{"compound": "monoclinic Sc2Te3 (010) surface", "space_group": "No. 15", "system": "6.1-Å-thick slab", "method": "HSE06", "calculated band gap [eV]": 1.68}
{"compound": "orthorhombic perovskite InO3Y (100) surface", "system": "5.8-Å-thick slab", "method": "HSE06", "calculated band gap [eV]": 3.35, "lab value": "bulk InO3Y (P63cm): band gap = 3.8 eV (powder, diffuse reflectance edge)"}